DFT results

1. tetragonal Ni5Zn2Ge (space group I4/mmm): DFT-r2SCAN V/N 11 Å³ per atom
2. Mg2Au6Ga (space group P42/mnm): DFT-r2SCAN V/N 17 Å³ per atom
3. orthorhombic Zr2Co2Ga (space group Immm): DFT-r2SCAN V/N 16 Å³ per atom
4. orthorhombic SrPd3O6 (space group Cmmm): DFT-r2SCAN V/N 12 Å³ per atom
5. rhombohedral MgAg3In3 (space group R-3): DFT-r2SCAN V/N 22 Å³ per atom
6. tetragonal stannous fluoride (SnF2) (space group P41212): DFT-HSE06 V/N 20 Å³ per atom; vs experiment: SnF2 (P212121): volume = 18.11 Å³/atom (diffraction)
7. monoclinic La2AlGe2 (space group C2/c): r²SCAN+rVV10 V/N 24 Å³ per atom
8. cubic ordered GaAs0.75P0.25 (space group P-43m): r²SCAN+rVV10 V/N 22 Å³ per atom
9. Mn6Fe7 (space group R-3m): DFT-r2SCAN V/N 13 Å³ per atom
10. NbBe2 (space group P63/mmc): r²SCAN+rVV10 V/N 12 Å³ per atom
11. Li5PSe4Cl2 (space group Cm): rev-vdW-DF2 V/N 22 Å³ per atom
12. rhombohedral calcium tellurite (CaTeO3) (space group R-3): DFT-r2SCAN V/N 18 Å³ per atom; vs experiment: CaTeO3 (P-1): volume = 16.45 Å³/atom (275 K, diffraction)
13. cubic CaIn5O8 (space group F-43m): DFT-r2SCAN V/N 14 Å³ per atom
14. Ho5ZnSe4 (space group I4/m): DFT-r2SCAN V/N 24 Å³ per atom
15. Ru2HfGe (space group Fm-3m): DFT-r2SCAN V/N 15 Å³ per atom
16. orthorhombic magnesium bromide (MgBr2) (space group Ibam): HSE06+D3 V/N 30 Å³ per atom